Calculated properties

* Be3Cd3SSe5 (space group P3m1, #156): PET-OMAD-S (machine-learned potential) lowest Γ-point phonon frequency excluding acoustic modes (imaginary reported as negative) 22.54 cm-1
* PbO, sheet, on the lattice of SnO: DFT (PBEsol) computed band gap 3.1 eV
* InScYN3 (space group Imm2, #44), [001]–[100] shear strain: +3.6%: PET-OMat-S (machine-learned potential) E(ε) − E(0) 3.151 meV/atom, shear stress component 2.063 GPa
* Sr5Si3 (space group I4/mcm, #140), +1.5% (001) biaxial strain: DFT (PBE) (remark: doubtful) density of states within about 0.4 eV of the Fermi energy 0.491 states/eV per atom
* lead(II) zirconate (space group Amm2, #38): PET-OMat-S (machine-learned potential) lowest Γ-point phonon frequency excluding acoustic modes (imaginary reported as negative) -66.09 cm-1
* GaLaLi2 (space group Fm-3m, #225): RPBE+D3 (remark: without LO-TO splitting) highest-frequency Γ mode without LO–TO splitting 308 cm-1
* Ce2MnN2Cl2 (space group I4/mmm), +3% uniaxial strain along [001]: MACE-MPA-0 (machine-learned potential) cell volume per atom 18 Å³ per atom
* WVO5 (space group Amm2, #38): DFT (PBEsol) density of states within about 0.2 eV of the Fermi energy 0.377 states/eV per atom, spin polarization near EF 65.69 %, highest spin magnetic moment among all atomic sites 0.531 Bohr magnetons
* CuMo (space group R-3m, #166): DFT (PBEsol) cell volume per atom 14 Å³ per atom
* CrTaN2 (space group P3m1, #156), in the ferromagnetic phase: SCAN (remark: doubtful: it includes the strain energy of another functional's geometry) enthalpy of formation -0.7 eV/atom
* Cu2FeSnS4 (space group Fmm2), +1.5% uniaxial strain along [100], other dimensions held: MACE-MPA-0 (machine-learned potential) E(ε) − E(0) 1.428 meV/atom, uniaxial stress (+ tensile, − compressive) 1.496 GPa
* molybdenum(IV) telluride, isolated sheet: DFT (PBEsol) computed band gap 1.2 eV
* Al2Hf5C3 (space group R-3m, #166): SevenNet-l3i5 (machine-learned potential) cell volume per atom 16 Å³ per atom
* ordered Hf0.5Ti0.5C (space group R-3m, #166): r2SCAN meta-GGA cell volume per atom 11 Å³ per atom
* α-cristobalite silicon(IV) oxide (space group P41212, #92): BKS (force field) cell volume per atom 13 Å³ per atom; vs experiment: volume 14.36 Å³/atom (301 K, diffraction)
* Ba3O2Se (space group P-3m1, #164): r2SCAN meta-GGA (remark: doubtful) computed band gap 1.9 eV
* ordered Zn0.25Cd0.25Hg0.5S0.5Te0.5 (space group P3m1, #156), +1% (0001) biaxial strain: DFT-LDA cell volume per atom 28 Å³ per atom
* w-boron nitride: GW (G0W0 from PBE) computed lowest direct band-gap energy E_dir 10.11 eV; vs experiment: BN (hexagonal (layered), P63/mmc): smallest direct gap 6.42 eV (film, 300 K, photocurrent excitation spectroscopy)
* ZnHg2Te3 (space group C2, #5): DFT (PBE) compression modulus 16 GPa
* K2SbNbO6 (space group P4/mmm, #123): SevenNet-0 (machine-learned potential) cell volume per atom 13 Å³ per atom
* AlBNP (space group P3m1, #156), -1% (0001) biaxial strain: GW (G0W0 from PBEsol) computed lowest direct band-gap energy E_dir 2.345 eV
* ordered TaS0.5Se1.5 (space group P3m1, #156): PET-OMat-S (machine-learned potential) (remark: doubtful: it includes the strain energy of another functional's geometry) enthalpy of formation -0.9 eV/atom
* PbFCl-type zirconium oxide sulfide, +0.75% (001) biaxial strain: DFT (PBE) length of lattice vector a 3.639 Å, c 6.355 Å, ρ 5.498 g/cm3, ⟨dNN⟩ 2.383 Å, minimum distance from Zr to its nearest neighbors 2.206 Å, first-shell Zr bond distance (max.) 2.206 Å; vs experiment: unstrained ZrOS (cubic, P213): density 4.87 g/cm³
* CoMnSeTe (space group P3m1, #156), +0.5% strain applied along the [0001] axis: DFT (PBEsol) cell volume per atom 17 Å³ per atom